DFT results

- tetragonal GdC$_{2}$: PET-OMat (a learned potential that was trained on PBE), at its own relaxed structure and not DFT's volume 14.6 Å3/atom
- scheelite-type BaMoO$_{4}$: BLYP unit-cell parameter a 5.729 angstrom, unit cell dimension c 13.123 angstrom [measured: a = 5.57, c = 12.786 Å (tetragonal)]
- hcp Ho: OFR2 volume 30.6 Å3/atom [measured: volume = 31.12 Å³/atom (diffraction)]
- orthorhombic LaGaO$_{3}$ [#62]: HSEsol unit-cell parameter a 5.451 angstrom, b 7.705 angstrom, unit cell dimension c 5.469 angstrom [measured: a = 3.89 Å (perovskite, on the paper's own axes)]